Calculated properties

DFT (r2SCAN) gives a neutral Th interstitial in NaTh3 (Pm-3m) (32-atom cell, Na-rich) (remark: doubtful) an energy of formation of 0.35 eV.
rVV10 gives substitutional chlorine on the tellurium site (Cl_Te) (site 3 of 3) in tsumoite (bismuth monotelluride) (1 out of 18) (remark: doubtful) an energy of substitution of -0.50 eV.
DFT-PBE predicts that TaMoN2 (P-3m1) has a C33 of 767.0 GPa and a C44 of 259.8 GPa.
DFT-PBEsol gives the (110) surface plane of ReMoS2Te2 (Imm2) (10.0 Å thick) a CBM depth below vacuum of 4.56 eV.
DFT-PBEsol predicts that RuAl (R-3m) has a cell volume per atom of 13.2 A^3/atom. In experiments on RuAl (Pm-3m), the volume is 13.39 Å³/atom (diffraction).
DFT-PBEsol gives a neutral aluminum interstitial (Al_i) in AlScN2 (P3m1) (36-atom simulation cell) a maximum host-atom displacement Δr_max of 1.526 Å.
PET-OMat-S (machine-learned potential) gives AlCuAg2 (P3m1) a cell volume per atom of 15.8 A^3/atom.
DFT-PBEsol predicts that Cd4S2TeSe (I-42m) has a hole effective mass (harmonic mean over directions) of 0.177 m0, a polycrystalline shear modulus in the Voigt-Reuss-Hill approximation of 15.50 GPa, a Hill Young's modulus EH of 42.39 GPa, a highest zone-center phonon frequency of the computed cell of 267.1 1/cm, a Cd2SSe–Cd2STe mixing energy (P-4m2 endmembers as reference) of 1.015 meV per atom and a Poisson's ratio (Voigt–Reuss–Hill average) of 0.367.